DFT results

We ran PBEsol on TiBiFe2O6 (R3) (+2% biaxial strain in the (0001) plane) and found that its relative change in the (0001) interplanar spacing is -2.477 %.
We ran PBE on rhombohedral HfZrPb₂O₆ (R3m) (+0.8% uniaxial strain along [0001]) and found that its average electron effective mass is 0.37 m_e.
When orthorhombic magnesium metastannate (Pca2₁) is calculated with PBEsol, the formation energy per atom is -2.1 eV atom⁻¹.
When hexagonal CoTiGe (P-62m) (-0.75% biaxial strain in the (0001) plane) is calculated with PBE, the relative change in the (0001) interplanar spacing is 0.815 %.
When orthorhombic NiCo₄Si₁₀ (Immm) is calculated with LDA (VWN), the calculated E_gap is 0.0 eV.
We ran r2SCAN on hexagonal ordered Cd₀.₇₅Zn₀.₂₅O (P-6m2) (remark: doubtful) and found that its DOS within ~0.2 eV of E_F is 0.013 states/eV per atom.
When epsilon-Ti2N (P42/mnm) is calculated with GFN1-xTB (tight binding), the mean atomic volume is 12 Å³ per atom. In the lab, it shows a volume of 12.37 Å³/atom (diffraction).
We ran SevenNet-l3i5 (machine-learned potential) on monoclinic HfCa₂TeO₆ (C2/m) and found that its bulk modulus is 139 GPa.